First-principles data

crystal  symmetry  system  functional  remark  result  lab value
cubic ZnSc₃  Pm3̄m, #221  -  rev-vdW-DF2  without LO-TO splitting  top zone-centre optical mode 265 1/cm  -
tetragonal K₅ClBr₄  I4/mmm, #139  -  PBEsol+D3  without LO-TO splitting  top zone-centre optical mode 162 1/cm  -
monoclinic Ge₂SiN₄  Cc, #9  ε_[010] = -2%, uniaxial  DFT-LDA  -  calculated Eg 2.8 eV  -
tetragonal LuOCl  P4/nmm, #129  cell parameters taken from LaOCl  DFT (PBE)  -  calculated Eg 3.7 eV  -
monoclinic MoW₃S₂Se₆  Pm, #6  ε_[010] = +1.5%, uniaxial  HSE06@PBE  -  calculated Eg 1.2 eV  -
tetragonal Zr₂AlNaO₆  P4/mmm, #123  -  DFT (PBEsol)  doubtful  density of states within about 0.2 eV of the Fermi energy 0.081 states/eV per atom  -
tetragonal BiSn  I4̄m2, #119  -  DFT (PBEsol)  -  length of lattice vector a 6.087 angstrom; c-axis length 3.236 angstrom; ρ 9.078 g/cm³; average nearest-neighbour interatomic distance 3.149 angstrom; distance from bismuth to the closest atom in its first coordination shell 3.149 angstrom; maximum first-shell Bi–neighbour separation r_max 3.236 angstrom  -
orthorhombic PbRb₂O₃  Cmc2₁, #36  -  DFT (PBE)  -  length of lattice vector a 11.16 angstrom; length of lattice vector b 7.466 angstrom; c-axis length 6.143 angstrom; ρ 5.532 g/cm³; average nearest-neighbour interatomic distance 2.372 angstrom; distance from oxygen to the closest atom in its first coordination shell 2.055 angstrom  a = 10.838, b = 7.494, c = 6.011 Å (diffraction, on the paper's own axes); PbRb2O3 (Pnma): density 5.69 g/cm³ (directly measured, not X-ray density)
tetragonal Y₃Si₆N₁₁  P4bm, #100  ε_[001] = +1%, uniaxial  DFT (PBE)  -  V/N 12 Å^3/atom  -
trigonal MgBaK₂P₂O₈  P3̄m1, #164  -  SevenNet-0+D3(BJ) (machine-learned potential)  -  elastic tensor component C44 36.96 GPa; Poisson's ratio (Hill) 0.266; polycrystalline longitudinal elastic wave velocity vl 6.055 km/s; polycrystalline shear wave velocity 3.418 km/s; Debye temperature ΘD from the average sound velocity 478.2 K  -
tetragonal BaFe2As2  I4/mmm  -0.8% uniaxial strain along [001]  optB88-vdW  -  density of states within about 0.2 eV of the Fermi energy 0.592 states/eV per atom  -
tetragonal VCaBaO₄  I4mm, #107  -  PET-OMat-S (machine-learned potential)  -  V/N 14 Å^3/atom  -